crystal	symmetry	functional	mean atomic volume [Å3/atom]	observed
chalcopyrite CuAlS2	-	r2SCAN meta-GGA	18	volume 18.38 Å³/atom (diffraction)
tetragonal BiAl2S4	No. 126	r2SCAN meta-GGA	25	-
AlSbB2O6	C2/c	rev-vdW-DF2	9	-
rhombohedral KNbS2	No. 160	r2SCAN meta-GGA	20	KNbS2 (P63/mmc): volume 19.65 Å³/atom (diffraction)
HBO	Pmmn	HSE06+D3	10	-
Sr3LaP3	R3c	r²SCAN+rVV10	28	-
triclinic AgMgBe2AlTe5	No. 1	r²SCAN+rVV10	27	-
SnGeSe4	P4122	r2SCAN meta-GGA	25	-
ZnBe7O8	P-4m2	r2SCAN meta-GGA	7	-
monoclinic Li2NiSnO4	No. 10	r²SCAN+U	10	-
YAuO2	R-3m	r²SCANh	16	-
tetragonal ReAlSi	No. 129	r²SCAN+rVV10	13	-
orthorhombic Y2HfO2N2	No. 55	r2SCAN meta-GGA	13	-
orthorhombic IrTe2	No. 58	r²SCAN+rVV10	24	IrTe2 (C2): volume 23.77 Å³/atom (100 K, diffraction)
trigonal TlAu3S2	No. 164	DFT (PBEsol)	24	-
monoclinic Ti6Sn7O26	No. 4	r2SCAN meta-GGA	11	-
orthorhombic NiPt3O6	No. 65	r²SCAN+U	11	-
tetragonal Zn2GeS4	No. 82	r2SCAN meta-GGA	21	-
cubic CaGa2O4	No. 227	r2SCAN meta-GGA	12	CaGa2O4 (P21/c): volume 13.29 Å³/atom (diffraction)
trigonal LiCaMgAsTe	No. 156	r2SCAN meta-GGA	25	-
Sr3LaGe4O12	Im-3m	r2SCAN meta-GGA	12	-
tetragonal TiNb4N10	No. 123	r2SCAN meta-GGA	12	-
hexagonal MgBe3O4	No. 186	r2SCAN meta-GGA	8	-
monoclinic FeSbO2F2	No. 15	r²SCAN+U	13	volume 13.15 Å³/atom (293 K, diffraction)